Formula & Space group & System & measured & Method & Minimum direct G0W0 band gap (HSE06 starting point) [eV] & Smallest vertical gap relative to the band gap E_g, both from HSE06-based G₀W₀ [eV] \\
\hline
disilver selenide (Ag2Se) & Pnma, #62 & start: HSE06 & Ag2Se (β, orthorhombic, P212121): band gap = 0.15 eV (bulk) & G0W0@HSE06 & 0.38 & 0.14 \\
silver mercury gallium telluride (AgHg2GaTe4) & I-42m, #121 & start: HSE06 & - & G0W0@HSE06 & 0.75 & 0.00 \\
GeSb4Se7 & P-3m1, #164 & start: HSE06 & - & G0W0@HSE06 & 0.52 & 0.00 \\
2H delafossite silver aluminium oxide & - & start: HSE06 & - & G0W0@HSE06 & 4.44 & 1.08 \\
zinc aluminum oxide (Zn2Al2O5) & R3m, #160 & start: HSE06 & - & G0W0@HSE06 & 5.25 & 0.03 \\
ZrTaN3 & Pnma & start: HSE06 & - & G0W0@HSE06 & 0.55 & 0.00 \\
tetradymite-type Sb2SeTe2 & R-3m, #166 & start: HSE06 & band gap = 0.34 eV (296 K, optical transmission) & G0W0@HSE06 & 0.44 & 0.00 \\
Ca9Sn3O2 & P-3m1 & start: HSE06 & - & G0W0@HSE06 & 0.98 & 0.17 \\
barium zinc phosphide (Ba3Zn2P4) & C2/m, #12 & start: HSE06 & - & G0W0@HSE06 & 0.64 & 0.13 \\
Ag2HgSe3SnTe & Cm, #8 & start: HSE06 & - & G0W0@HSE06 & 0.32 & 0.00 \\
In3PTe3 & Pmn21 & start: HSE06 & - & G0W0@HSE06 & 0.90 & 0.00 \\
AsCd2Sb3Sn2 & C2, #5 & start: HSE06 & - & G0W0@HSE06 & 0.12 & 0.00 \\